DFT results

Pb4S3Se (Imm2, orthorhombic) by DFT-PBE (remark: doubtful) => hole conductivity effective mass (directional harmonic mean) 0.195 m_e
rhombohedral CrCl3 (R-3), -0.75% uniaxial strain along [11-20] by rVV10 => mean atomic volume 22 Å3/atom [measured: unstrained CrCl3 (P3212): volume 22.60 Å³/atom (diffraction)]